Calculated properties

compound; symmetry; case; lab value; theory; remark; result
NbW3Se7Te; P3m1; -1.5% uniaxial strain along [1-100]; -; r2SCAN+D3(BJ); -; "a 3.322 Å; unit-cell edge length c 26.46 Å; D_calc 8.618 g cm⁻³; mean NN distance 2.551 Å; d_min(Nb–first shell) 2.546 Å; longest Nb bond length in the first coordination shell 2.773 Å"
Ba2OsP2; I4/mmm; at 1 GPa; -; r2SCAN; -; "a 4.583 Å; unit-cell edge length c 14.43 Å; D_calc 5.772 g cm⁻³; mean NN distance 2.611 Å; d_min(Os–first shell) 2.201 Å; longest Os bond length in the first coordination shell 2.201 Å"
MnNi2In3; P4/mmm; -; -; PBEsol; -; "a 3.060 Å; unit-cell edge length c 9.923 Å; D_calc 9.238 g cm⁻³; mean NN distance 2.703 Å; d_min(In–first shell) 2.678 Å; longest In bond length in the first coordination shell 3.174 Å"
Nd2MnReGe2; P-4m2; -; -; PBEsol; -; "a 4.025 Å; unit-cell edge length c 7.344 Å; D_calc 9.420 g cm⁻³; mean NN distance 2.687 Å"
Ag3Cu3Ga2; Pmmm; -; -; r2SCAN; -; "a 3.801 Å; unit-cell edge length b 3.967 Å; unit-cell edge length c 7.730 Å; D_calc 9.313 g cm⁻³; mean NN distance 2.675 Å"
Y3ScO6; R3; +0.8% uniaxial strain along [0001]; -; HSE06; -; "a 5.647 Å; unit-cell edge length c 14.92 Å; D_calc 4.928 g cm⁻³; mean NN distance 2.166 Å; d_min(Sc–first shell) 2.101 Å; longest Sc bond length in the first coordination shell 2.196 Å"
Sn3S2Te4; P3m1; -; -; rev-vdW-DF2; -; "a 3.982 Å; unit-cell edge length c 18.79 Å; D_calc 5.990 g cm⁻³; mean NN distance 2.839 Å; d_min(Te–first shell) 2.924 Å; longest Te bond length in the first coordination shell 2.965 Å"
Fe13Ni; Amm2; -0.75% biaxial strain in the (100) plane; -; PBEsol; doubtful; "a 3.890 Å; unit-cell edge length b 2.402 Å; unit-cell edge length c 29.53 Å; D_calc 9.443 g cm⁻³; mean NN distance 2.388 Å; d_min(Fe–first shell) 2.376 Å"
GdSH; P4/nmm; at 6 GPa; -; PBEsol; -; "a 3.718 Å; unit-cell edge length c 6.212 Å; D_calc 7.362 g cm⁻³; mean NN distance 2.433 Å; d_min(S–first shell) 2.744 Å; longest S bond length in the first coordination shell 2.805 Å"
vanadium pentasulfide; P2_1/m; -0.5% uniaxial strain along [010]; unstrained V2S5 (phase not stated): density = 3 g/cm³ (specific gravity); r2SCAN+D3(BJ); -; "a 7.514 Å; unit-cell edge length b 4.444 Å; unit-cell edge length c 8.397 Å; D_calc 3.108 g cm⁻³; mean NN distance 2.149 Å; d_min(V–first shell) 2.027 Å"
Fe8Co3Pt2Ni3; Amm2; -; -; PBEsol; -; "a 2.590 Å; unit-cell edge length b 5.129 Å; unit-cell edge length c 27.79 Å; D_calc 10.70 g cm⁻³; mean NN distance 2.489 Å"
Co4Al3Ge; P4/mmm; at 10 GPa; -; PBEsol; -; "a 2.793 Å; unit-cell edge length c 11.14 Å; D_calc 7.439 g cm⁻³; mean NN distance 2.401 Å; mean distance d_avg of the 8 nearest atoms from the Ge site 2.392 Å"
Mg3SnSi2O8; C2/m; -1% biaxial strain in the (100) plane; -; HSE06; -; "a 11.95 Å; unit-cell edge length b 5.768 Å; unit-cell edge length c 4.902 Å; D_calc 3.708 g cm⁻³; mean NN distance 1.773 Å; d_min(O–first shell) 1.621 Å"
C7H7ClO4; P-1; at 0.5 GPa; C7H7ClO4 (P-1): a = 3.729, b = 8.243, c = 13.056 Å (single crystal, 120 K, single-crystal diffraction, on the paper's own axes); r2SCAN+D3(BJ); -; "a 3.610 Å; unit-cell edge length b 8.051 Å; unit-cell edge length c 12.84 Å; D_calc 1.732 g cm⁻³; mean NN distance 1.147 Å; d_min(H–first shell) 0.973 Å"
Mn3AsCl2Br; Pm; -0.5% biaxial strain in the (010) plane; -; PBEsol; -; "a 6.672 Å; unit-cell edge length b 3.877 Å; unit-cell edge length c 7.355 Å; D_calc 3.409 g cm⁻³; mean NN distance 2.420 Å; d_min(As–first shell) 2.443 Å"
C16H11BrO; P2_1/c; at 3 GPa; -; HSE06+D3; -; "a 8.701 Å; unit-cell edge length b 7.686 Å; unit-cell edge length c 16.73 Å; D_calc 1.901 g cm⁻³; mean NN distance 1.173 Å; d_min(Br–first shell) 1.913 Å"